Simulation summary

1. SnHfO4 (Cmmm, orthorhombic), (010) facet: DFT (r2SCAN) surface energy 1.40 J/m^2
2. Ge3As2Te6 (R-3m, rhombohedral): HSE06+D3 computed E_gap 0.13 eV
3. potassium orthonitrate (Pnma, orthorhombic): hybrid DFT (HSE06) cell volume per atom 15.6 Å³/atom [experiment: volume = 15.38 Å³/atom (diffraction)]
4. V8BaO21 (P-1, triclinic), titanium-on-vanadium substitution: r2SCAN, against HSE06's band edges donor energy level below the bottom of the conduction band 1.16 eV, defect acceptor level above the valence band edge 1.26 eV, trap depth of the deepest defect level, relative to the nearest band edge 1.16 eV, defect-related photoluminescence (PL) peak energy 0.65 eV, defect capture barrier E_b (classical) 0.11 eV
5. W7Mo24Cr (Fm-3m): DFT (r2SCAN) bulk modulus 281 GPa
6. AlPrCaO4 (I4mm, tetragonal): DFT (r2SCAN) mass per unit volume 5.44 g/cm³, energy relative to the most stable decomposition products 18 meV/atom
7. Sc2O2Te (I4/mmm, tetragonal): DFT (r2SCAN) formation energy from the elements -3.00 eV atom⁻¹
8. Al2AgNaSe4 (I-4, tetragonal): DFT (r2SCAN) cell volume per atom 25.4 Å³/atom
9. RbSbSe2 (P-1): r2SCAN+rVV10 mass per unit volume 4.65 g/cm³, energy relative to the most stable decomposition products -22 meV/atom, E_coh 3.06 eV atom⁻¹
10. Ta15CrZn8N32 (P1, triclinic): DFT (r2SCAN) mass per unit volume 9.35 g/cm³, energy relative to the most stable decomposition products 51 meV/atom, E_coh 6.08 eV atom⁻¹
11. ZnAg2SiSe4 (I-4, tetragonal): hybrid DFT (HSE06) computed E_g (direct) 2.01 eV
12. Cr12HgBa17S36 (P1, triclinic): hybrid DFT (HSE06) computed E_gap 1.70 eV
13. BiPd (Cmc21, orthorhombic): DFT (r2SCAN) computed E_gap 0.00 eV [experiment: band gap = 0 eV (orthorhombic, a metal, no gap)]
14. ThSiTe (I4/mmm), (001) surface: DFT (r2SCAN) work function Φ 5.07 eV
15. Ga20ScLa11O48 (F222, orthorhombic), (011) facet: DFT (r2SCAN) surface energy 1.22 J/m^2
16. Pb4CrSn11Te16 (I4/mmm), (100) surface: r2SCAN+rVV10 surface energy 0.34 J/m^2